First-principles data

r2SCAN gives Mn3Ni2Ga (space group Pmmm) a ΔE$_{f}$ of -0.26 eV atom⁻¹.
PBE+U gives CrTaO$_{4}$ (space group I4$_{1}$md, tetragonal) a ΔE$_{f}$ of -2.86 eV atom⁻¹.
PBE predicts that Be$_{4}$O(SO$_{4}$)$_{3}$ (space group P$\bar{4}$3m, cubic) has a ρ of 1.64 g cm⁻³, an energy relative to competing phases of 58 meV per atom and an atomisation energy per atom of 5.08 eV atom⁻¹.
PBE predicts that Cs$_{4}$Au$_{3}$Br (space group Im$\bar{3}$m, cubic) has a calculated bandgap of 1.65 eV.
HSE06 predicts that RuSi$_{4}$P$_{4}$ (space group Cc, monoclinic) has a calculated minimum vertical gap between the valence and conduction bands of 1.92 eV.
r²SCAN+rVV10 predicts that Cu$_{3}$PSeS$_{3}$ (space group Pmn2$_{1}$, orthorhombic) has a ρ of 4.66 g cm⁻³, an energy relative to competing phases of 9 meV per atom and an atomisation energy per atom of 3.81 eV atom⁻¹.
r2SCAN gives Ba2BiVO6 (space group Cmc21) a magnetization M of 0.00 Bohr magnetons per atom.
r²SCAN+U predicts that NiMn$_{2}$ReO$_{6}$ (space group P2$_{1}$/c, monoclinic) has a largest atomic magnetic moment of 4.13 μ_B, a magnetisation μ$_{0M}$ of 0.00 T and a FM stabilisation energy against the most favourable competing order of -5 meV per magnetic atom.
r2SCAN predicts that YMg$_{2}$Si$_{2}$ (space group P4/mmm, tetragonal) has a ρ of 3.19 g cm⁻³, an energy relative to competing phases of 63 meV per atom, an atomisation energy per atom of 3.80 eV atom⁻¹ and a D(E$_{F}$) of 0.31 per eV per atom.
r2SCAN predicts that La$_{3}$Si$_{2}$B$_{12}$ (space group Cmmm, orthorhombic) has an average volume per atom of 12.1 Å^3/atom.
PBE gives V3B2S2 (space group P-3m1) an average volume per atom of 10.8 Å^3/atom.
r2SCAN gives K$_{4}$P$_{2}$O$_{7}$ (space group P$\bar{3}$1m, trigonal) a calculated bandgap of 5.35 eV.
r2SCAN gives La3Mg4Cd4 (space group R-3m) a ρ of 5.49 g cm⁻³, an atomisation energy per atom of 2.33 eV atom⁻¹ and a D(E$_{F}$) of 0.417 per eV per atom.
a learned potential, which relaxed it where DFT didn't predicts that EuB2OF6 (space group P1) has a volume V from ML-potential-only geometry optimization of 11.04 Å^3/atom, an energy of formation from structural optimisation using only a machine-learning force field of -3.393 eV atom⁻¹ and an E$_{hull}$ (ML potential only, no DFT relaxation) of 26 meV per atom.
HSE06 predicts that half-Heusler NaMgP (space group F-43m) has a calculated minimum vertical gap between the valence and conduction bands of 2.36 eV.
r²SCAN+U gives CrNb$_{2}$O$_{6}$ (space group Cmc2$_{1}$, orthorhombic) a magnetization M of 0.00 Bohr magnetons per atom.
r2SCAN gives K$_{2}$La$_{2}$MnTe$_{5}$ (space group Cm, monoclinic) an average volume per atom of 37.3 Å^3/atom.
r²SCAN+rVV10 predicts that InTaS2 (space group P21/m) has a ΔE$_{f}$ of -0.92 eV atom⁻¹.
r2SCAN gives Li$_{2}$BaPb (space group Pmmn, orthorhombic) a ΔE$_{f}$ of -0.53 eV atom⁻¹.
r²SCAN+U+rVV10 gives K$_{2}$CuMnCl$_{6}$ (space group P4/mnc, tetragonal) an average volume per atom of 23.3 Å^3/atom.
r2SCAN predicts that Ni$_{4}$Cu$_{2}$GaAl (space group Pmm2, orthorhombic) has an average volume per atom of 11.3 Å^3/atom.
HSE06 predicts that KTaCl$_{6}$ (space group F$\bar{4}$3m, cubic) has a calculated bandgap of 3.88 eV.
r2SCAN predicts that MnCoRhGa (space group F-43m) has a largest atomic magnetic moment of 3.59 μ_B, a magnetisation μ$_{0M}$ of 0.00 T, an unsigned degree of spin polarisation at E$_{F}$ of 0.0 % and a FM stabilisation energy against the most favourable competing order of -21 meV per magnetic atom. In the lab, MnCoRhGa (alloy, Fm-3m) shows a saturation moment per atom of 0.8475 μB (5 K, SQUID magnetometry).
r2SCAN predicts that Th$_{2}$Ru$_{3}$Ir$_{3}$B$_{4}$ (space group Imm2, orthorhombic) has a ΔE$_{f}$ of -0.70 eV atom⁻¹.
r2SCAN predicts that Fe$_{2}$Ru(CN)$_{6}$ (space group P$\bar{3}$1m, trigonal) has a ΔE$_{f}$ of 0.20 eV atom⁻¹.
r²SCAN+rVV10 gives K$_{2}$OsTaO$_{6}$ (space group R$\bar{3}$m, rhombohedral) a magnetization M of 0.00 Bohr magnetons per atom.
PBEsol's harmonic phonons, and in part a learned potential's expansion of a structure that it relaxed and DFT didn't gives CsCl-type CsI a bandgap shift ΔE$_{g}$ due to zero-point motion of -108 meV, a change in the energy gap at 300 K from its clamped-nuclei value of -514 meV and an E$_{g}$ temp. coefficient (near 300 K) of -1.690 meV/K.
r2SCAN predicts that CrVO$_{4}$ (space group C2, monoclinic) has a ρ of 4.29 g cm⁻³, an energy relative to competing phases of 89 meV per atom and an atomisation energy per atom of 5.66 eV atom⁻¹.
r2SCAN gives Li10Mn8Ni9Ge9 (space group Imm2) a calculated bandgap of 0.00 eV.
r2SCAN gives Na$_{2}$MnIrO$_{6}$ (space group R3, rhombohedral) a magnetization M of 0.00 Bohr magnetons per atom.
r²SCAN+rVV10 gives La$_{2}$HfSe$_{5}$ (space group Pnma, orthorhombic) a magnetization M of 0.00 Bohr magnetons per atom.
PBE predicts that Dy$_{2}$NiB$_{6}$ (space group P4/mbm, tetragonal) has a ΔE$_{f}$ of -0.56 eV atom⁻¹.